{"formula": "monoclinic Mn2SiN3", "sg": "No. 9", "xc": "r²SCAN", "magnetic moment per atom [μ_B/atom]": 0.0}
{"formula": "monoclinic FeP2O7", "sg": "No. 4", "xc": "r2SCAN+U", "ΔH_f [eV atom⁻¹]": -2.1}
{"formula": "monoclinic FeGe2SbO8", "sg": "No. 6", "xc": "r2SCAN+U", "ρ [g/cm³]": 6.08, "energy above the convex hull of competing phases [meV atom⁻¹]": 52}
{"formula": "trigonal AlOF (aluminum oxyfluoride)", "sg": "No. 147", "xc": "HSE06+D3", "calculated band-gap energy [eV]": 8.6}
{"formula": "cubic ReSc", "sg": "No. 221", "xc": "r²SCAN", "ΔH_f [eV atom⁻¹]": 0.2}
{"formula": "CaIr2In", "sg": "Pmma", "xc": "r²SCAN", "ΔH_f [eV atom⁻¹]": -0.3}
{"formula": "hexagonal NbSeS", "sg": "No. 186", "xc": "optB86b-vdW", "V/N [Å³ per atom]": 20}
{"formula": "cubic BaTe (barium telluride)", "sg": "No. 216", "xc": "r²SCAN", "V/N [Å³ per atom]": 60, "experiment": "BaTe (Fm-3m): volume 42.62 Å³/atom (diffraction)"}
{"formula": "tetragonal MnLi2N2", "sg": "No. 122", "xc": "r²SCAN", "ΔH_f [eV atom⁻¹]": -0.6}
{"formula": "orthorhombic LiAlTe2 (lithium aluminum telluride)", "sg": "No. 33", "xc": "HSE06", "V/N [Å³ per atom]": 30}
{"formula": "monoclinic Na2S2O6 (sodium dithionate)", "sg": "No. 14", "xc": "PBE", "magnetic moment per atom [μ_B/atom]": 0.0}
{"formula": "triclinic LiH2AsO4 (lithium dihydrogen arsenate)", "sg": "No. 1", "xc": "r2SCAN+rVV10", "V/N [Å³ per atom]": 10, "experiment": "LiH2AsO4 (Pna21): volume 11.31 Å³/atom (diffraction)"}
{"formula": "trigonal VMnLiI6", "sg": "No. 149", "xc": "r2SCAN+U+rVV10", "ρ [g/cm³]": 4.88, "energy above the convex hull of competing phases [meV atom⁻¹]": 2}
{"formula": "tetragonal BaTl2Cl4", "sg": "No. 122", "xc": "r2SCAN+rVV10", "shear modulus [GPa]": 12, "E [GPa]": 31}
{"formula": "tetragonal FeMnLi2O4", "sg": "No. 119", "xc": "r²SCAN", "magnetic moment per atom [μ_B/atom]": 0.0}
{"formula": "rhombohedral Cr3FeS6", "sg": "No. 146", "xc": "r²SCAN", "energy above the convex hull of competing phases [meV atom⁻¹]": 30}